Formula & Symmetry & System & Functional & Result & measured \\
\hline
Pt2CuAl & P4/mmm & - & PBEsol & resistivity times mean free path, ρλ (in the basal plane) 24.06 10⁻¹⁶ Ω m²; resistivity times mean free path, ρλ (along c) 16.57 10⁻¹⁶ Ω m² & - \\
Ti4Fe & I4/m & - & PET-OMat-S (machine-learned potential) & shear modulus (Hill average) 26.01 GPa; Young's modulus (Hill average) 72.90 GPa; elastic constant C11 176.8 GPa; elastic constant C12 103.4 GPa; elastic constant C13 83.23 GPa; elastic constant C33 217.9 GPa & - \\
Ni$_{3}$Ru$_{3}$WMo$_{2}$Nb$_{3}$ & P-1, no. 2 & - & PBEsol & density of states within about 0.4 eV of the Fermi level 0.777 states/eV per atom; shear modulus (Hill average) 100.5 GPa; Young's modulus (Hill average) 267.1 GPa; highest zone-centre vibration of the computed cell 260.8 cm⁻¹; energy of mixing from NbMoRuNi and NbWRuNi in the Pmmm structure -0.913 meV/atom; Poisson's ratio (Hill average) 0.329 & - \\
Pb$_{2}$RuMgO$_{6}$ & C2/m, no. 12 & - & PBEsol & longitudinal speed of sound in a polycrystal 4.884 km/s; transverse speed of sound in a polycrystal 2.471 km/s; elastic Debye temperature 358.6 K & - \\
NiAs-type scandium monotelluride & P6$_{3}$/mmc, no. 194 & +1% uniaxial strain along [1-100] & HISS & volume 25.5 Å³ per atom & - \\
VCo3Se4 & P-43m & - & PET-OMat-S (machine-learned potential) & longitudinal speed of sound in a polycrystal 2.649 km/s; transverse speed of sound in a polycrystal 0.989 km/s; elastic Debye temperature 123.5 K & - \\
BiBa$_{2}$Cs$_{2}$Sb & P-4m2, no. 115 & - & r2SCAN & lowest optical phonon at the zone centre (negative if imaginary) 18.30 cm⁻¹ & - \\
zirconium germanate (ZrGeO$_{4}$) & Cmmm, no. 65 & - & LDA & volume 10.9 Å³ per atom & ZrGeO4 (I41/a): volume = 10.41 Å³/atom (diffraction) \\
Ti$_{3}$C$_{2}$Si & P6$_{3}$/mmc, no. 194 & - & PBEsol & volume 11.7 Å³ per atom & volume = 11.89 Å³/atom (diffraction) \\
Mg$_{2}$SeTe & P4/mmm, no. 123 & +3.38% shear strain between [100] and [001] & DD-PBE0 & calculated band gap 1.24 eV & - \\
Ga$_{2}$PdF$_{6}$ & Fm-3m, no. 225 & - & PBEsol & bulk modulus 25 GPa & - \\
Ta2WTi & Fm-3m & - & vdW-DF-cx & density of states within about 0.2 eV of the Fermi level 1.444 states/eV per atom; mean Fermi velocity 4.667 10⁵ m/s & - \\
Zr$_{6}$C & P-31m, no. 162 & - & PET-MAD-S 1.6 (machine-learned potential) & elastic constant C44 42.13 GPa; highest zone-centre vibration of the computed cell 493.5 cm⁻¹; Poisson's ratio (Hill average) 0.263; longitudinal speed of sound in a polycrystal 4.989 km/s; transverse speed of sound in a polycrystal 2.829 km/s; elastic Debye temperature 337.7 K & - \\
Sn$_{2}$Ru$_{2}$Ba & I4/mmm, no. 139 & - & HSE06 & energy of formation -0.31 eV per atom & - \\
RuNb$_{4}$ & I4/m, no. 87 & - & r2SCAN & density 9.225 g/cm³; mean distance to the nearest neighbour 2.783 Å; lattice constant a 7.244 Å; lattice constant c 3.243 Å; mean distance from the Nb site to its 12 nearest neighbours 2.949 Å & - \\
Rh$_{2}$BaAsP & I4mm, no. 107 & - & HISS & volume 20.1 Å³ per atom & - \\